Calculated properties

* Co3AlTiO8 (space group R-3m): HSE06 hybrid DFT computed energy band gap 2.57 eV
* Sc3Ti4N8 (space group I4/mmm): r2SCAN meta-GGA modulus of rigidity 181 GPa, Young's modulus 431 GPa
* Cd4AsPBr2 (space group I-42m): r2SCAN+rVV10 modulus of rigidity 12 GPa, Young's modulus 34 GPa
* CaAg2S2 (space group I41/amd): r2SCAN meta-GGA crystal density 4.92 g cm⁻³, cohesive energy 3.76 eV/atom
* Cu2NiCl6(001) slab (space group C2/m): r2SCAN+U ionization potential (IP) 7.19 eV
* Be4P2S (space group I-4m2): r2SCAN+rVV10 modulus of rigidity 78 GPa, Young's modulus 184 GPa
* GaSi2 (space group P-3m1): r2SCAN meta-GGA crystal density 3.88 g cm⁻³, energy above the convex hull of competing phases 325 meV/atom, cohesive energy 3.73 eV/atom, Fermi-level density of states 0.35 per eV per atom
* W3O8 (space group P2/c): r2SCAN+U crystal density 8.41 g cm⁻³
* Ti5NiSb3 (space group P63/mcm): r2SCAN meta-GGA volume 17.3 Å^3/atom
* Rb3AsSe4(001) slab (space group Pnma): r2SCAN meta-GGA surface energy σ 0.20 J m⁻²
* Sc5Nb3Fe6Be9Al (space group R3m): r2SCAN meta-GGA modulus of rigidity 71 GPa, Young's modulus 175 GPa
* SrMn2Co2Al2Ge2 (space group P4mm): r2SCAN meta-GGA modulus of rigidity 61 GPa, Young's modulus 144 GPa
* Cr4Al (space group R-3m): r2SCAN meta-GGA volume 13.2 Å^3/atom
* CaGe2Bi2 (space group R-3m): r2SCAN meta-GGA crystal density 7.02 g cm⁻³, energy above the convex hull of competing phases 240 meV/atom, cohesive energy 3.02 eV/atom, Fermi-level density of states 0.06 per eV per atom
* CrTi2N3 (space group Immm): GGA-PBEsol formation energy from the elements -1.46 eV/atom
* CaTcSiO5 (space group C2/c): r2SCAN meta-GGA maximum atomic magnetic moment μ_max 1.49 μB, net magnetization 0.00 T, energetic preference for ferromagnetism over the lowest-lying alternative ordering -172 meV per magnetic atom
* Co6RhPt (space group P4/mmm): r2SCAN meta-GGA net magnetization 1.66 μ_B/atom
* Os2Be17 (space group R-3m): r2SCAN meta-GGA net magnetization 0.00 μ_B/atom
* Zr2FeN (space group P63/mmc): GGA-PBEsol compression modulus 172 GPa
* Ti3Sn (space group Pm-3n): r2SCAN meta-GGA volume 18.3 Å^3/atom
* SmN (space group Fm-3m): r2SCAN meta-GGA (remark: 4f moments left out) net magnetization 0.00 μ_B/atom; vs lab value: net moment = 0.0175 μB/atom (roughly, with spin and orbital parts nearly cancelling)
* Fe7(BF4)F20 (space group P1): r2SCAN+U volume 13.3 Å^3/atom
* Y2Co2Se5 (space group C2/c): r2SCAN+rVV10 crystal density 5.01 g cm⁻³, energy above the convex hull of competing phases 104 meV/atom, cohesive energy 4.82 eV/atom
* Co3B2 (space group P21/c): r2SCAN meta-GGA volume 8.3 Å^3/atom